{"compound": "orthorhombic tin monosulfide(100) surface", "space_group": "Pnma", "method": "r²SCAN+rVV10", "ionization energy [eV]": 4.60, "expt.": "ionisation energy 4.71 eV (single crystal, (100) face, XPS valence band edge and secondary electron cutoff)"}
{"compound": "TlLaO2", "space_group": "R-3m", "method": "r²SCANh", "calculated least direct gap [eV]": 2.82, "calculated band gap with spin-orbit coupling [eV]": 2.69, "density [g/cm³]": 8.09, "energy above competing phases [meV/atom]": 122}
{"compound": "ordered Mg0.25Zn0.75Se", "space_group": "I-42m", "method": "r²SCAN+rVV10", "shear modulus [GPa]": 25, "Young's modulus [GPa]": 67}
{"compound": "RuBr2", "space_group": "P-3m1", "method": "HSE", "calculated band gap [eV]": 2.43}
{"compound": "SrZnSb2", "space_group": "Pnma", "method": "r²SCAN+rVV10", "shear modulus [GPa]": 24, "Young's modulus [GPa]": 60}
{"compound": "HfGeSi", "space_group": "Fdd2", "method": "r²SCAN+rVV10", "shear modulus [GPa]": 104, "Young's modulus [GPa]": 248}
{"compound": "Sc3Au3SnGe2(01-12) surface", "space_group": "P3m1", "method": "r²SCAN", "surface energy [J/m2]": 1.30}
{"compound": "Li2CuSb", "space_group": "F-43m", "system": "temperature: 300", "method": "Boltzmann equation in the hybrid HSE06", "mean lattice thermal conductivity at 300 K by the Boltzmann equation in HSE06 [W/(m K)]": 3.52, "lattice thermal conductivity in its worst direction at 300 K by the Boltzmann equation in HSE06 [W/(m K)]": 3.52, "ratio of the best direction's lattice thermal conductivity to the worst's at 300 K by the Boltzmann equation in HSE06": 1.00, "mean width of the phonons, as a share of their frequency, in HSE06 at 300 K [%]": 3.4, "share of the lattice thermal conductivity that is tunnelling between modes at 300 K by the Boltzmann equation in HSE06 [%]": 7.06}
{"compound": "ScMgB4", "space_group": "P6/mmm", "method": "r²SCAN", "phonon-limited resistivity at 300 K along the best direction in r2SCAN [μΩ cm]": 9.44, "ratio of the highest to the lowest resistivity by direction in r2SCAN": 1.71, "phonon-limited resistivity at 77 K by Ziman's formula in r2SCAN [μΩ cm]": 0.36, "rise of the phonon-limited resistivity with temperature at 300 K [% per K]": 0.552, "Drude lifetime of the electrons at 300 K in r2SCAN [fs]": 20.2, "plasma energy in r2SCAN [eV]": 4.71}
{"compound": "TiTaIr2GeAs", "space_group": "P-4m2", "system": "temperature: 300", "method": "Boltzmann equation in PET-MAD, on a structure that the potential relaxed and DFT didn't", "mean lattice thermal conductivity at 300 K by the Boltzmann equation in a learned potential [W/(m K)]": 15.83, "lattice thermal conductivity in its best direction at 300 K by the Boltzmann equation in a learned potential [W/(m K)]": 17.41, "lattice thermal conductivity in its worst direction at 300 K by the Boltzmann equation in a learned potential [W/(m K)]": 12.67, "ratio of the best direction's lattice thermal conductivity to the worst's at 300 K by the Boltzmann equation in a learned potential": 1.37, "mean lattice thermal conductivity with one isotope of each element at 300 K by the Boltzmann equation in a learned potential [W/(m K)]": 16.07, "mean width of the phonons, as a share of their frequency, at 300 K by the Boltzmann equation in a learned potential [%]": 0.38}
{"compound": "SiAs5", "space_group": "P2/m", "method": "r²SCAN+rVV10", "volume [Å³/atom]": 24.5}
{"compound": "beryllium silicate", "space_group": "I-42d", "system": "temperature: 300", "method": "Boltzmann equation in r²SCAN", "mean lattice thermal conductivity in r2SCAN at 300 K [W/(m K)]": 85.2, "lattice thermal conductivity in its worst direction at 300 K by the Boltzmann equation in r2SCAN [W/(m K)]": 84.29, "ratio of the best direction's lattice thermal conductivity to the worst's at 300 K by the Boltzmann equation in r2SCAN": 1.02, "mean width of the phonons, as a share of their frequency, at 300 K by the Boltzmann equation in r2SCAN [%]": 0.31, "share of the lattice thermal conductivity that is tunnelling between modes at 300 K by the Boltzmann equation in r2SCAN [%]": 0.73}